Ca₄Ni₄Ga (space group C2/m, No. 12)
functional: PBEsol
cell volume per atom: 19.7 Å³/atom

germanium monosulfide (GeS) (space group F4̄3m, No. 216)
functional: rev-vdW-DF2
cell volume per atom: 27.8 Å³/atom
experiment: GeS (Pnma): volume = 20.48 Å³/atom (diffraction)

MgCu₂SiSSe₃ (space group Cm, No. 8), ε_biax = -1.6% in the (001) plane
functional: PBEsol
cell volume per atom: 20.5 Å³/atom

Ti3Hf3C4 (space group P3m1)
functional: HSE03
cell volume per atom: 13.9 Å³/atom

silver chromium thiophosphate (AgCrP₂S₆) (space group P2/c, No. 13)
functional: r2SCAN+rVV10
remark: not the ground state
cell volume per atom: 20.3 Å³/atom
experiment: volume = 20.32 Å³/atom (diffraction)

Li₂CaPbCl₆ (space group R3, No. 146)
functional: PBEsol
cell volume per atom: 23.3 Å³/atom

CdPb3Se4 (space group I-42m)
functional: PBEsol
cell volume per atom: 36.1 Å³/atom

In2Al3As3Sb2 (space group Imm2)
functional: r²SCAN
cell volume per atom: 27.5 Å³/atom

GeCSn₆ (space group Cmm2, No. 35)
functional: r²SCAN
cell volume per atom: 29.9 Å³/atom

CaLaIn₄ (space group F4̄3m, No. 216)
functional: MACE-MPA-0 (machine-learned potential)
cell volume per atom: 27.7 Å³/atom

silver tetracyanoborate (AgBC₄N₄) (space group P4̄3m, No. 215), -1.6% [001] uniaxial strain
functional: MACE-MPA-0 (machine-learned potential)
cell volume per atom: 18.5 Å³/atom

RaMgSbH (space group P3m1)
functional: PET-MAD-S 1.6 (machine-learned potential)
cell volume per atom: 28.0 Å³/atom

tetragonal diiron boride
functional: LDA
remark: doubtful
cell volume per atom: 8.2 Å³/atom
experiment: volume = 9.24 Å³/atom (diffraction)

Cr₂Hf₂C₃ (space group R3m, No. 160)
functional: SG4
cell volume per atom: 11.2 Å³/atom

AgNi₈In₃ (space group R3m, No. 160), ε_biax = +0.5% in the (101̄0) plane
functional: r²SCAN
cell volume per atom: 13.4 Å³/atom

ZrRhPdAg (space group Pmmm, No. 47)
functional: PBEsol
cell volume per atom: 15.9 Å³/atom